With HSE06 hybrid DFT, we obtain for ordered BeTe0.25Se0.75 in P3m1, No. 156 a computed band gap of 2.9 eV. With HSE06 hybrid DFT, we obtain for PdLaAs in P6_3/mmc, No. 194 a computed band gap of 0.0 eV. Calculations on lithium gallium diselenide in I-42d, No. 122 with HSE06+D3 yield a computed band gap of 3.4 eV. When LiGaSe2 (I-42d) is measured, the band gap is 3.3 eV (powder, diffuse reflectance). Calculations on SnYSbO6 in Pna2_1, No. 33 with r2SCAN meta-GGA yield a computed band gap of 3.2 eV. With r2SCAN meta-GGA, we obtain for BaCu2O2 in I41/amd a computed band gap of 1.6 eV. With HSE06 hybrid DFT, we obtain for Na2TeBr6 in R-3 a computed band gap of 3.2 eV. Calculations on Nb2ThSi2C in P4/mmm, No. 123 with r2SCAN meta-GGA yield a computed band gap of 0.0 eV. With HSE06 hybrid DFT, we obtain for half-Heusler BiRhZr a computed band gap of 1.4 eV. Calculations on AlB4O6N in P6_3mc, No. 186 with HSE06 hybrid DFT yield a computed band gap of 9.7 eV. Calculations on calcite calcium carbonate in R-3c, No. 167 with DD-r2SCANH yield a computed band gap of 9.7 eV. With r2SCAN+rVV10, we obtain for AgBaAs in P4/nmm, No. 129 a computed band gap of 0.0 eV. With r2SCAN meta-GGA, we obtain for Mg2CuO2F in R-3m, No. 166 a computed band gap of 1.7 eV. Calculations on KVO2(OH)2 in P212121 with HSE06 hybrid DFT yield a computed band gap of 5.3 eV. Calculations on sodium hexafluoroplumbate(IV) in Immm, No. 71 with HSE06 hybrid DFT yield a computed band gap of 4.3 eV. Calculations on MgPt2 in I4/mcm with DFT (PBE) yield a computed band gap of 0.0 eV. With r2SCAN meta-GGA, we obtain for TaAgS3 in Cmcm, No. 63 a computed band gap of 0.0 eV. With HSE06 hybrid DFT, we obtain for zirconium nitride fluoride in R-3m, No. 166 a computed band gap of 3.4 eV. With DFT-LDA, we obtain for IrTcSmP2 in P4/nmm, No. 129 (remark: 4f levels left out) a computed band gap of 0.0 eV. With r2SCAN+rVV10, we obtain for silver orthothiophosphate in Pmn2_1, No. 31 a computed band gap of 1.6 eV. Experimentally, Ag3PS4 (Pmn21) has an optical gap of 2.43 eV (at room temperature, by diffuse reflectance). Calculations on AuCu3-type Pt3Y with r2SCAN meta-GGA yield a computed band gap of 0.0 eV. Calculations on ZrBrCl in P-3m1, No. 164 with HSE06 hybrid DFT yield a computed band gap of 1.2 eV. With r2SCAN meta-GGA, we obtain for PdMg2Ca in Cmcm, No. 63 a computed band gap of 0.0 eV. With HSE06 hybrid DFT, we obtain for dolomite-type BaTi(BO3)2 in R-3 a computed band gap of 4.2 eV. With HSE06 hybrid DFT, we obtain for Th3Ce2N6H2 in R-3m, No. 166 a computed band gap of 2.1 eV. Calculations on K2TiTeO6 in Fm-3m with HSE06 hybrid DFT yield a computed band gap of 3.1 eV. Calculations on Mg2P2Se6 in R-3, No. 148 with HSE06 hybrid DFT yield a computed band gap of 3.0 eV. With r2SCAN meta-GGA, we obtain for ZnRhHo in Pnma, No. 62 (remark: 4f levels left out) a computed band gap of 0.0 eV. With HSE06+D3, we obtain for cadmium thioindate in I-4, No. 82 a computed band gap of 2.6 eV. In the lab, CdIn2S4 (thiospinel, Fd-3m) shows a band gap of 2.3 eV (powder, UV-vis/NIR diffuse reflectance). Calculations on ordered Hg0.5Cd0.5O in C2/m, No. 12 with DD-r2SCANH with spin-orbit coupling yield a computed band gap of 2.5 eV. Calculations on ZrLa2Se5 in Pnma, No. 62 with HSE06 hybrid DFT yield a computed band gap of 1.4 eV. With r2SCAN+rVV10, we obtain for InNaBr2 in R-3m, No. 166 a computed band gap of 2.4 eV. With HSE06 hybrid DFT, we obtain for PbK2P4O12 in I-4, No. 82 a computed band gap of 6.7 eV.